| Compound | Symmetry | System | Method | Remark | Result | observed |
|---|---|---|---|---|---|---|
| Na2H | P-3m1 | neutral H interstitial, 27-atom cell, H-rich | PBEsol+D3(BJ) | doubtful: it includes the strain energy of another functional's geometry | formation energy -0.11 eV | - |
| InGaAs2 | P3m1 | (11-20) surface, 6.2 Å film | DFT-PBEsol | - | surface energy 0.53 J/m² | - |
| MgO | Fm-3m | (110) surface, 4.5 Å film | revPBE | doubtful: it includes the strain energy of another functional's geometry | surface energy 2.12 J/m² | MgO (Fm-3m): surface energy 1.2 J/m² (single crystal, solid-vapour) |
| TiSiC2 | P3m1 | - | DFT-PBE | - | theoretical widest gap near the Fermi level 0.988 eV; theoretical gap between filled and empty levels 0.988 eV | - |
| (11-20) Li2Pt surface | No. 191 | 10.4-Å-thick slab | DFT-PBEsol | - | density of states within about 0.2 eV of the Fermi level 0.264 states/eV per atom | - |
| Ga4AsN3 | No. 215 | substitutional Sn impurity at the Ga site (Sn(Ga)), 1/16 substitution | DFT-PBEsol | - | substitution energy 0.81 eV | - |
| Y4Bi2S3 | No. 187 | - | PET-OMat-S (machine-learned potential) | - | volume 28.7 Å³ per atom | - |
| W3MoSe8 | No. 44 | neutral vacancy on the Se sublattice (V(Se)) (site 4 of 4), 24-atom supercell, elemental reference states | rVV10 | - | formation energy 2.86 eV | - |
| PdNiAuAg | No. 8 | - | DFT-PBE | doubtful | density of states within about 0.4 eV of the Fermi level 0.922 states/eV per atom; spin polarisation near the Fermi level -43.29 % | - |
| In3NPAs | No. 156 | substitutional Te impurity at the As site (Te(As)), 1/9 substitution | RPBE | - | density of states within about 0.4 eV of the Fermi level 0.091 states/eV per atom | - |
| Mg3Cd | - | film, in (0001) orientation,, about 10 Å thick, with lead in place of the outermost cadmium | WC | - | work function 3.41 eV | - |
| SnSi11 | No. 5 | - | DFT-r2SCAN | doubtful | mean electron effective mass 0.26 electron masses | - |
| ZrWC | P3m1 | Ti substituting for Zr, 1 in 9 | PET-OMat-S (machine-learned potential) | - | substitution energy -0.17 eV | - |
| (11-20) Cd2ZnS2Se surface | No. 156 | 8.3-Å-thick slab | DFT-PBE | - | electron affinity 4.25 eV | - |
| NaAgF2 | No. 123 | - | PBE+rVV10L | doubtful: it includes the strain energy of another functional's geometry | energy of mixing from AgF and NaF in the Fm-3m structure 25.08 meV/atom | - |
| rhodium (Rh) | No. 225 | (111) slab, 15.3-Å-thick slab | DFT-PBE | - | work function 5.14 eV | work function 5.46 eV (single crystal, (111) face, recommended value from a review of measurements) |